Calculated properties

| Compound | Symmetry | experiment | Functional | Remark | Result |
|---|---|---|---|---|---|
| Sc3Ni2Al4 | Cmcm | - | DFT-r2SCAN | the magnetic order is undecided | largest atomic moment 0.11 μB; magnetisation 0.02 T; size of the spin polarisation at Fermi level 14 %; lead of parallel spins over the best other order 2 meV per magnetic atom |
| Cr7Cs24O28Te | P1 | - | DFT-HSE06 | the magnetic order is undecided | largest atomic moment 1.52 μB; magnetisation 0.02 T; lead of parallel spins over the best other order -28 meV per magnetic atom |
| Mn2O6SbV | P1 | - | r2SCAN+U | - | largest atomic moment 4.17 μB; magnetisation 0.20 T |
| F12H12HfIrO4 | P-1 | - | r2SCAN+rVV10 | the magnetic order is undecided | largest atomic moment 0.51 μB; magnetisation 0.04 T; lead of parallel spins over the best other order 0.0 meV per magnetic atom |
| Fe3Zn | Pm-3m | - | DFT-r2SCAN | - | largest atomic moment 2.74 μB; magnetisation 1.88 T; size of the spin polarisation at Fermi level 75 %; lead of parallel spins over the best other order 135 meV per magnetic atom |
| AgGa24B7N32 | P1 | - | DFT-r2SCAN | the magnetic order is undecided | largest atomic moment 0.35 μB; magnetisation 0.04 T; lead of parallel spins over the best other order 0.0 meV per magnetic atom |
| Al15O48PdW8 | C2 | - | DFT-HSE06 | the magnetic order is undecided | largest atomic moment 0.53 μB; magnetisation 0.02 T |
| Al16Hf15SrTi16 | P-3m1 | - | DFT-r2SCAN | - | largest atomic moment 0.61 μB; magnetisation 0.00 T; size of the spin polarisation at Fermi level 0.00 %; lead of parallel spins over the best other order -9 meV per magnetic atom |
| CuO5Ti2 | C2/c | - | r2SCAN+U | - | largest atomic moment 0.71 μB; magnetisation 0.00 T; lead of parallel spins over the best other order -13 meV per magnetic atom |
| Cs7I24MgPd4 | Cm | - | DFT-r2SCAN | the magnetic order is undecided | largest atomic moment 0.07 μB; magnetisation 0.00 T; size of the spin polarisation at Fermi level 5 % |
| scheelite-type europium(II) molybdate | - | - | r2SCANh | - | largest atomic moment 6.71 μB; magnetisation 0.96 T; lead of parallel spins over the best other order 4 meV per magnetic atom |
| Co2Er2Fe | Cmce | - | DFT-r2SCAN | 4f moments left out | largest atomic moment 2.51 μB; magnetisation 0.00 T; size of the spin polarisation at Fermi level 0.00 %; lead of parallel spins over the best other order -32 meV per magnetic atom |
| GaSc3 | P6_3/mmc | - | DFT-r2SCAN | - | largest atomic moment 0.44 μB; magnetisation 0.25 T; size of the spin polarisation at Fermi level 73 %; lead of parallel spins over the best other order 13 meV per magnetic atom |
| Sc12C5N | C2/m | - | DFT-r2SCAN | the magnetic order is undecided | largest atomic moment 0.12 μB; magnetisation 0.02 T; size of the spin polarisation at Fermi level 2 % |
| Mg2Sc3CrS8 | R-3m | - | DFT-r2SCAN | - | largest atomic moment 2.80 μB; magnetisation 0.00 T; lead of parallel spins over the best other order -5 meV per magnetic atom |
| La8InBi5 | I-4 | - | DFT-r2SCAN | - | largest atomic moment 0.23 μB; magnetisation 0.09 T; size of the spin polarisation at Fermi level 63 %; lead of parallel spins over the best other order 8 meV per magnetic atom |
| spinel Cr2CuTe4 | - | ordered moment = 1.982 μB (spinel, for Cr, 298 K, B site), saturation moment per atom = 0.704 μB (spinel, 4 K) | DFT-r2SCAN | - | largest atomic moment 3.10 μB; magnetisation 0.36 T; size of the spin polarisation at Fermi level 37 %; lead of parallel spins over the best other order 30 meV per magnetic atom |
| FeO8P2Zn2 | P2_1/c | - | r2SCAN+U | - | largest atomic moment 3.42 μB; magnetisation 0.00 T; lead of parallel spins over the best other order -2 meV per magnetic atom |
| NiPTe3 | C2/m | - | r2SCAN+rVV10 | - | largest atomic moment 1.08 μB; magnetisation 0.00 T; lead of parallel spins over the best other order -88 meV per magnetic atom |
| CrGeTe3 (chromium germanium telluride) | R-3 | ordered moment = 3 μB (layered van der Waals crystal, ferromagnetic, single crystal, for Cr, 10 K, magnetization), saturation moment per atom = 0.6 μB (layered van der Waals honeycomb, single crystal, 2 K, isothermal magnetization) | DFT-r2SCAN | the magnetic order is undecided | largest atomic moment 3.22 μB; magnetisation 0.23 T; lead of parallel spins over the best other order 1 meV per magnetic atom |
| CoTaV | Amm2 | - | DFT-r2SCAN | - | largest atomic moment 1.41 μB; magnetisation 0.00 T; size of the spin polarisation at Fermi level 0.00 %; lead of parallel spins over the best other order -12 meV per magnetic atom |
| CoDyMg | Cmcm | - | DFT-r2SCAN | 4f moments left out | largest atomic moment 1.47 μB; magnetisation 0.00 T; size of the spin polarisation at Fermi level 0.00 %; lead of parallel spins over the best other order -36 meV per magnetic atom |
| AlOs3U2 | R-3m | - | DFT-r2SCAN | the magnetic order is undecided | largest atomic moment 1.45 μB; magnetisation 0.00 T; size of the spin polarisation at Fermi level 0.00 %; lead of parallel spins over the best other order -1 meV per magnetic atom |
| double perovskite barium gadolinium tantalate | I4/m | - | DFT-r2SCAN | the magnetic order is undecided | largest atomic moment 6.84 μB; magnetisation 0.53 T; lead of parallel spins over the best other order 0.0 meV per magnetic atom |
| Cr3O28P8TeZn4 | P1 | - | r2SCAN+U | the magnetic order is undecided | largest atomic moment 3.07 μB; magnetisation 0.09 T; lead of parallel spins over the best other order 0.0 meV per magnetic atom |
| AlGa14NiO24 | P1 | - | DFT-r2SCAN | the magnetic order is undecided | largest atomic moment 1.98 μB; magnetisation 0.08 T; lead of parallel spins over the best other order 0.0 meV per magnetic atom |
| CrCuNi6 | P4/mmm | - | DFT-r2SCAN | the magnetic order is undecided | largest atomic moment 2.38 μB; magnetisation 0.00 T; size of the spin polarisation at Fermi level 75 %; lead of parallel spins over the best other order 3 meV per magnetic atom |
| Ga3W(NO2)4(NO3)16 | P1 | - | r2SCAN+rVV10 | the magnetic order is undecided | largest atomic moment 0.96 μB; magnetisation 0.01 T; lead of parallel spins over the best other order 0.0 meV per magnetic atom |
| B2 zirconium cobalt | - | - | DFT-r2SCAN | - | largest atomic moment 1.50 μB; magnetisation 0.35 T; size of the spin polarisation at Fermi level 56 %; lead of parallel spins over the best other order 17.1 meV per magnetic atom |
| AgO48Si23 | P1 | - | DFT-r2SCAN | the magnetic order is undecided | largest atomic moment 0.80 μB; magnetisation 0.04 T; lead of parallel spins over the best other order 0.0 meV per magnetic atom |
| rhombohedral lanthanum nickel manganite | R-3 | La2NiMnO6 (P21/c): saturation moment per atom = 0.424 μB (polycrystal, magnetisation at 5 K and 5 T); La2NiMnO6 (double perovskite): ordered moment = 3 μB (ceramic, for Mn, neutron diffraction) | DFT-HSE06 | - | largest atomic moment 2.68 μB; magnetisation 0.51 T; lead of parallel spins over the best other order 24 meV per magnetic atom |
| KNi2S2 | P-3m1 | - | DFT-r2SCAN | the magnetic order is undecided | largest atomic moment 0.12 μB; magnetisation 0.04 T; size of the spin polarisation at Fermi level 20 %; lead of parallel spins over the best other order 0.0 meV per magnetic atom |